First-principles data

## anatase TiO2 (I41/amd, tetragonal)
GGA-PBEsol results
volume: 11.3 Å³/atom
experiment: volume 11.36 Å³/atom (diffraction)

## HgBH5 (C2/c, monoclinic)
r²SCAN results
volume: 10.3 Å³/atom

## Ti3In (P4/mmm, tetragonal)
rev-vdW-DF2 results
remark: doubtful
mean Fermi velocity: 1.882 10⁵ m/s

## Pb2TiTaO6 (P4/mmm, tetragonal)
r²SCAN results
density: 9.540 g/cm³
mean distance to the nearest neighbour: 2.143 Å
lattice constant a: 4.004 Å
lattice constant c: 8.026 Å
mean distance from the Ti site to its 6 nearest neighbours: 2.005 Å

## ZnAl2SiN4 (Pm, monoclinic)
r²SCAN results
volume: 10.4 Å³/atom

## C18H10F2N2O4 (P-1, triclinic), at 1 GPa
DFT-LDA results
density of states within about 0.4 eV of the Fermi level: 0.075 states/eV per atom

## TaNbB3 (Amm2, orthorhombic), +1% uniaxial strain along [010]
MACE-MPA-0 (machine-learned potential) results
volume: 10.2 Å³/atom

## Fe2CrCSn (P4/mmm, tetragonal), +2% biaxial strain in the (001) plane
r²SCAN+SOC results
net moment: 0.98 μB/atom

## NaLi2AcBi2 (P-3m1, trigonal), on the lattice of NaLi2AcSb2
GGA-PBEsol results
mean distance to the nearest neighbour: 2.952 Å
mean distance from the Bi site to its 10 nearest neighbours: 3.167 Å

## Sr2HfPtO6 (Fm-3m, cubic), at 2.5 GPa
HSE results
lattice constant a: 7.994 Å
density: 8.384 g/cm³
mean distance to the nearest neighbour: 2.150 Å
shortest distance from O to its first shell of neighbours: 1.975 Å
longest distance from O to its first shell of neighbours: 2.022 Å
change in volume: -1.264 %

## PdCu2Sn4 (C2/m)
GGA-PBEsol results
elastic Debye temperature: 242.6 K

## Ni2CoCuSn4 (P-3m1, trigonal)
SCAN+rVV10 results
remark: doubtful: it includes the strain energy of another functional's geometry
energy of formation: -0.11 eV/atom

## Ti2PtPdGa2 (P-6m2, hexagonal)
SevenNet-l3i5 (machine-learned potential) results
energy of formation: -0.74 eV/atom

## Li2RaPbSe4 (I-42m, tetragonal)
GGA-PBEsol results
elastic constant C13: 22.17 GPa
elastic constant C33: 40.08 GPa
elastic constant C44: 14.59 GPa
Poisson's ratio (Hill average): 0.298
longitudinal speed of sound in a polycrystal: 3.052 km/s
transverse speed of sound in a polycrystal: 1.637 km/s

## Sr2Nb2O7 (Cmc21), -3% uniaxial strain along [100]
GGA-PBEsol results
volume: 13.6 Å³/atom
experiment: unstrained Sr2Nb2O7 (Cmc21): volume 13.58 Å³/atom (diffraction)

## ordered Cu2ZrTe2.5S0.5 (Cm, monoclinic), +1.5% biaxial strain in the (001) plane
HSE results
longest distance from S to its first shell of neighbours: 2.549 Å
strain normal to the (001) plane: -1.080 %

## Li2ReBr6 (P-31m)
rVV10 results
remark: not the ground state
net moment: 0.33 μB/atom

## RhPt3 (Pm-3m, cubic), +1.2% biaxial strain in the (001) plane
PET-OMat-S (machine-learned potential) results
volume: 15.3 Å³/atom

## AgPS (Pnma, orthorhombic), at 0.5 GPa
r²SCAN results
calculated smallest direct gap: 0.534 eV

## Sr2BO3Br (P321, trigonal)
vdW-DF3-opt2 results
mean electron mass: 0.50 m_e

## HgTl4P4Te (R3m, rhombohedral)
r²SCANh+SOC results
calculated smallest direct gap: 0.147 eV

## RuNiPtTi (F-43m)
r²SCAN results
remark: doubtful
volume: 14.0 Å³/atom

## KNaPH (P3m1, trigonal), +3% uniaxial strain along [11-20], other dimensions held
DFT-LDA results
calculated smallest direct gap: 1.099 eV

## LiScTe2 (Pnnm, orthorhombic)
PET-MAD-S 1.6 (machine-learned potential) results
volume: 26.0 Å³/atom

## MnTcF6 (Fm-3m, cubic), spins ferromagnetic
GGA-PBEsol results
remark: doubtful
calculated band gap: 1.07 eV

## PtCu (P213, cubic)
GGA-PBEsol results
volume: 13.6 Å³/atom

## Ni6ZnPb (P-6m2, hexagonal)
r²SCAN results
calculated band gap: 0.00 eV

## K2Ga3 (I4/mmm)
r²SCAN results
volume: 27.3 Å³/atom

## C2Br6Zn (P21/c, monoclinic), at 2 GPa
r²SCAN+D3(BJ) results
hole mass (harmonic mean over directions): 1.049 m_e

## TmAgTe2 (R-3m)
optB86b-vdW+U+SOC results
net moment: 0.38 μB/atom

## Au4ZrS4 (I-42m, tetragonal)
HSE results
calculated smallest direct gap: 0.619 eV

## Co2Pd2Cu3 (Imm2, orthorhombic)
PET-OMat-S (machine-learned potential) results
energy of formation: 0.06 eV/atom